Calculated properties

monoclinic ordered Hg0.4Zn0.6S (Cm, monoclinic), aluminum replacing zinc (site 3 of 3), 1 of 9 replaced
functional: DFT-PBEsol
calculated widest gap near the Fermi level: 0.678 eV
calculated gap between filled and empty levels: 0.000 eV

trigonal GaAl5P4As2 (P3m1, trigonal), neutral aluminum on the arsenic site (next to 4 Al), 36-site supercell
functional: DFT-HSE06
calculated widest gap near the Fermi level: 0.388 eV
calculated gap between filled and empty levels: 0.000 eV

monoclinic W2Mo2S5Se3 (Cm, monoclinic), vanadium replacing molybdenum (next to 3 S and 3 Se), 1 of 4 replaced
functional: rVV10
calculated widest gap near the Fermi level: 0.520 eV
calculated gap between filled and empty levels: 0.000 eV

ZrGeSiN4 (I212121)
functional: DFT-HSE06
calculated widest gap near the Fermi level: 3.760 eV
calculated gap between filled and empty levels: 3.760 eV

Mg2SiO4 (P-3m1), Ga substituting for Si, 1 in 6
functional: WC
calculated widest gap near the Fermi level: 4.494 eV
calculated gap between filled and empty levels: 0.021 eV
measured: undoped Mg2SiO4 (forsterite, Pnma): band gap = 7.8 eV

monoclinic Si7Ge4Sn3 (Cm, monoclinic)
functional: LMBJ
calculated widest gap near the Fermi level: 0.794 eV
calculated gap between filled and empty levels: 0.794 eV

BaNi2As2O8 (R-3), Al substituting for Ni, 1 in 8
functional: DFT-PBEsol
calculated widest gap near the Fermi level: 0.975 eV
calculated gap between filled and empty levels: 0.000 eV

trigonal Sr2OsO6 (P-3, trigonal)
functional: DFT-HSE06
calculated widest gap near the Fermi level: 1.858 eV
calculated gap between filled and empty levels: 1.858 eV

rhombohedral CaTiO3 (R-3, rhombohedral), fluorine replacing oxygen, 1 of 24 replaced
functional: HISS
remark: doubtful
calculated widest gap near the Fermi level: 3.180 eV
measured: undoped CaTiO3 (orthorhombic perovskite, Pnma): band gap = 3.5 eV

orthorhombic SrAg2GeS4 (I222, orthorhombic), sodium replacing silver, 1 of 8 replaced
functional: DD-RSH-CAM
calculated widest gap near the Fermi level: 2.122 eV
calculated gap between filled and empty levels: 2.122 eV
measured: undoped SrAg2GeS4 (tetragonal): band gap = 1.73 eV

triclinic LiCl2 (P-1, triclinic), neutral chlorine on the lithium site, 24-site supercell
functional: DFT-r2SCAN
calculated widest gap near the Fermi level: 1.986 eV
calculated gap between filled and empty levels: 1.986 eV

monoclinic SrHfP2O8 (C2/m, monoclinic), arsenic replacing phosphorus, 1 of 6 replaced
functional: DFT-r2SCAN
calculated widest gap near the Fermi level: 5.288 eV
calculated gap between filled and empty levels: 5.288 eV